Computed values

La4Ti3O12 (space group R-3), Pd substituting for Ti (site 1 of 2), 1 in 6 by hybrid DFT (HSE06) → theoretical largest energy gap near the Fermi level 3.787 eV, theoretical E<sub>gap</sub> (HOMO-LUMO) 3.787 eV [measured: La4Ti3O12 (R-3): optical gap 3.9 eV (at an unstated temperature, from a diffuse-reflectance Tauc plot, on a powder)]
Co7 Nb3 Ta3 (space group R3m), substitutional Sn impurity at the Ta site (Sn<sub>Ta</sub>) (16-fold site), 1/12 substitution by DFT (r2SCAN) → a-axis lattice constant 4.841 Å, lattice constant c 25.91 Å, mean dopant–neighbour distance over the 16 closest atoms 2.869 Å, volumetric strain based on volume per atom 0.321 %
C2 La3 N3 Rh2 (space group I4/mmm) by hybrid DFT (HSE06) → DOS within ~0.4 eV of E<sub>F</sub> 0.193 states/eV per atom
Ta3Mo5 (space group Im-3m), W substituting for Mo (next to 8 Mo), 1 in 20 by r²SCAN+SOC → DOS within ~0.4 eV of E<sub>F</sub> 0.551 states/eV per atom
Ir1 Lu5 O12 Sc1 (space group P1) by hybrid DFT (HSE06) → mean separation ⟨d⟩ between lutetium and its 6 closest neighbors 2.244 Å
Mg4Rh2Ag3 (space group P-3m1), (10-10) surface, 3.8 Å film by DFT (LDA) (remark: doubtful: it includes the strain energy of another functional's geometry) → surface energy per unit area 1.62 J/m²
In1 S4 Se4 Ta4 (space group F-43m), (001) surface, t<sub>film</sub> = 15.6 Å by r²SCAN+SOC (remark: doubtful: it includes the strain energy of another functional's geometry) → surface energy per unit area 0.29 J/m²
Al2 Cl8 Ti1 (space group C2/c), substitutional Nb impurity at the Ti site (Nb<sub>Ti</sub>), 1/4 substitution by optPBE-vdW → total spin moment m<sub>s</sub> of the cell 9.001 μ_B, largest local spin magnetic moment μ<sub>spin</sub> 2.096 μ_B
Au3 O6 Tl1 (space group C2/m), ultrathin sheet, 1 layer thick by HSE06+D3 → cleavage energy 0.46 J/m²
Ni3ZnC (space group Pm-3m) by TM → DOS within ~0.4 eV of E<sub>F</sub> 0.705 states/eV per atom
Br1 Cl4 I1 Te1 Tl2 (space group I4) by DFT (PBEsol) → heat of formation -0.77 eV atom⁻¹
Al1 C2 Sb1 Zr4 (space group P-6m2) by DFT (PBEsol) → C<sub>33</sub> 241.0 GPa, C<sub>44</sub> 99.04 GPa, ν<sub>VRH</sub> 0.242, longitudinal sound speed in the polycrystalline material 6.214 km/s, transverse acoustic velocity v<sub>T</sub> in polycrystalline form 3.625 km/s, Debye temperature from elastic wave velocities 463.6 K
Ca1 Mg1 O8 Sc4 (space group R3m), substitutional Zr impurity at the Sc site (Zr<sub>Sc</sub>) (4-fold site), 1/16 substitution by hybrid DFT (HSE06) (remark: doubtful: it includes the strain energy of another functional's geometry) → substitution energy 2.53 eV
Ni3AgSn2Sb (space group Cm), (010) surface, 4.1 Å film by GAM → E<sub>vac</sub> − E<sub>F</sub> 4.21 eV
Ga5AlP4As2 (space group Cm), neutral P interstitial, 36-atom cell by DFT (r2SCAN) → largest displacement of a host atom 1.153 Å
Cu2 S3 Se1 Si1 Zn1 (space group Cm), substitutional Co impurity at the Cu site (Co<sub>Cu</sub>), 1/8 substitution by hybrid DFT (HSE06) → theoretical largest energy gap near the Fermi level 1.858 eV, theoretical E<sub>gap</sub> (HOMO-LUMO) 1.858 eV, total spin moment m<sub>s</sub> of the cell 2 μ_B, largest local spin magnetic moment μ<sub>spin</sub> 1.844 μ_B
InBi4Te7 (space group P-3m1), neutral Bi vacancy (site 1 of 2), 36-atom cell, from the pure elements by rVV10 → energy of formation 1.23 eV
Al6 Co3 Ni2 Rh1 (space group C2/m) by DFT (r2SCAN) (remark: doubtful) → V/N 11.9 Å³/atom
Se10 Sn2 Ti2 Zr1, ultrathin sheet by LAK → E<sub>vac</sub> − E<sub>VBM</sub> 6.03 eV
Ge2 Si2 Y3 (space group C2/m), (001) surface, t<sub>film</sub> = 13.4 Å by DFT (LDA) → E<sub>vac</sub> − E<sub>F</sub> 3.21 eV
Pd4Cu3Al2 (space group P-3m1), (10-10) surface, 10.9 Å film by PET-OMat-S (machine-learned potential) → surface energy per unit area 1.61 J/m²
Ge6 Ni6 V1 (space group P6/mmm), (10-11) surface, t<sub>film</sub> = 3.8 Å by r²SCAN+rVV10 (remark: doubtful: it includes the strain energy of another functional's geometry) → surface energy per unit area 1.56 J/m²
C14 ZrV<sub>2</sub> by hybrid DFT (HSE06) → theoretical bandgap 0.00 eV [measured: ZrV2 (Fd-3m): band gap 0 eV (a metal, no gap)]
Co1 Fe1 Ga2 (space group P4/mmm), neutral vacant Fe site (Va<sub>Fe</sub>), 32-atom supercell, elemental reference states by DFT (PBEsol) → energy of formation 0.35 eV